| formula | space group | system | functional | remark | result | measured |
|---|---|---|---|---|---|---|
| FeCo₂ | P6̄m2, no. 187 | (0001) biaxial strain, ε = +1.2% | DFT-PBEsol | - | strain along the (0001) plane normal 0.125 % | - |
| TiMo | R3̄m, no. 166 | P = 3 GPa | DFT (r2SCAN) | - | density of states within about 0.2 eV of the Fermi energy 1.121 states/eV per atom; mean carrier speed at the Fermi energy 4.356 10⁵ m/s | - |
| ordered Na₀.₅Li₀.₅NbO₃ | R3, no. 146 | [0001]–[11̄00] shear strain: +2.25% | DFT-PBE | - | mean nearest-neighbour distance 1.952 angstrom; shortest center-to-vertex distance in the O coordination polyhedron 1.866 angstrom; d_max from O to its first coordination shell 1.897 angstrom | - |
| Cu3Co3O8 | R-3m | - | MS2 | - | total magnetic moment per atom 0.01 μB per atom | - |
| ordered Ga₀.₂₅Al₀.₇₅As | Amm2, no. 38 | under uniaxial strain of +3% in the [100] direction | GW (G0W0@PBE) | - | theoretical minimum direct energy gap 1.641 eV | unstrained Ga0.25Al0.75As (alloy, F-43m): smallest direct gap 2.42 eV (300 K, Schottky barrier photoresponse) |
| GeSbSe | Pnna, no. 52 | - | HSE06@PBE | - | theoretical band gap E_g 1.33 eV | - |
| Zr₂VWTe₈ | - | ultrathin sheet | DFT (LDA) | not the ground state | theoretical band gap E_g 0.00 eV | - |
| Ca3CdCu2O6 | P2/m | - | DFT (LDA) | - | volume per atom 12.0 Å³/atom | - |
| ZrNbTi2Si4 | Pmm2 | - | PET-MAD-S 1.6 (machine-learned potential) | without LO-TO splitting | highest Γ-point phonon frequency 392 cm^-1 | - |
| Li₂In₃Sn₂Pb | Pmmm, no. 47 | (001) biaxial strain, ε = +1.5% | DFT-PBEsol | - | DOS at E_F 0.443 states/eV per atom | - |
| β-mercury(II) sulfide | - | - | DFT-PBEsol | - | ρ 7.582 g/cm3; lattice constant a 5.885 angstrom | density 7.73 g/cm³ (β (black), powder), a = 5.853 Å (metacinnabar) |
| Ba₄Nb₂O₉ | P6₃/m, no. 176 | (0001) biaxial strain, ε = +2.4% | DFT-PBEsol | - | strain energy 8.615 meV/atom; mean biaxial stress (tension positive) 3.361 GPa | - |
| high-temperature clinoenstatite (MgSiO3) | C2/c | - | MACE-MPA-0 (machine-learned potential) | - | volume per atom 11.2 Å³/atom | MgSiO3 (Pbca): volume 10.41 Å³/atom (diffraction) |
| TiVO₄ | - | ultrathin sheet, -1.5% in-plane uniaxial strain perpendicular to the shortest lattice vector | WC | - | E_vac − E_F 6.26 eV | - |
| GaSiGe₂ | P1, no. 1 | P1 site ordering, fraction of unlike pairs = 62% | PBE+D3(BJ) | - | theoretical band gap E_g 0.00 eV | - |
| Zr3WRu2Si3 | Amm2 | - | PET-OMAD-S (machine-learned potential) | - | volume per atom 15.8 Å³/atom | - |
| Zr₂Au | I4/mmm, no. 139 | - | DFT (r2SCAN) | doubtful | density of states within about 0.2 eV of the Fermi energy 0.451 states/eV per atom | - |
| MoAg | Pm3̄m, no. 221 | - | DFT-PBE | - | volume per atom 16.7 Å³/atom | - |
| ordered Cd₀.₅Zn₂.₅As₂ | P4̄2m, no. 111 | using the CdZn₅P₄ cell parameters | DFT (LDA) | doubtful | density of states within about 0.2 eV of the Fermi energy 0.147 states/eV per atom | - |
| cubic perovskite calcium ruthenium trioxide | - | - | SevenNet-0 (machine-learned potential) | - | compression modulus 173 GPa | - |
| Ba₂PbSn₃O₉ | P4/mmm, no. 123 | P = 7.5 GPa | DFT (r2SCAN) | - | volume per atom 13.4 Å³/atom | - |
| carborundum (SiC) | Pmma, no. 51 | - | PBE+D3 | - | theoretical band gap E_g 0.00 eV | SiC (hexagonal, P63mc): band gap 2.86 eV (single crystal, 300 K, indirect, optical absorption) |
| ZnAl₂Se₂Te₂ | C2, no. 5 | - | DFT (r2SCAN) | doubtful: it includes the strain energy of another functional's geometry | formation energy -0.76 eV/atom | - |
| InGaS2 | P-6m2 | +1% biaxial strain in the (0001) plane | PBE+D3(BJ) | - | electron band mass 0.15 m₀ | - |
| Ta₇TiC₈ | Pmmm, no. 47 | - | DFT-PBE | - | d_max from C to its first coordination shell 2.242 angstrom | - |
| MgScAlO₄ | R3m, no. 160 | using the CdScAlO₄ cell parameters | DFT-PBEsol | - | mean nearest-neighbour distance 2.026 angstrom; average distance from the Mg site to its 4 nearest neighbors 2.043 angstrom | - |
| PbFe₂TiO₆ | R3, no. 146 | using the PbFe₂SnO₆ cell parameters | HSE03 | - | theoretical band gap E_g 2.29 eV | - |
| Ru₂NiAl₃ | Pmmm, no. 47 | - | DFT (r2SCAN) | doubtful: it includes the strain energy of another functional's geometry | formation energy -0.78 eV/atom | - |
| ordered WS₀.₅Se₁.₅ | P3m1, no. 156 | (0001) biaxial strain, ε = +0.75% | GFN1-xTB (tight binding) | - | volume per atom 18.6 Å³/atom | - |
| Au₆HgSn | R3̄m, no. 166 | - | SevenNet-l3i5 (machine-learned potential) | - | C11 112.3 GPa; C12 102.6 GPa; C13 93.28 GPa; C33 121.7 GPa; C44 -1.11 GPa | - |
| RbLaF₄ | R3̄m, no. 166 | (0001) biaxial strain, ε = +0.8% | optB88-vdW | - | strain energy 0.828 meV/atom; mean biaxial stress (tension positive) 0.861 GPa | - |
| ordered Ta₀.₅Nb₀.₅C | P6̄m2, no. 187 | (0001) biaxial strain, ε = +1.6% | PET-OMat-S (machine-learned potential) | without LO-TO splitting | highest Γ-point phonon frequency 656 cm^-1 | - |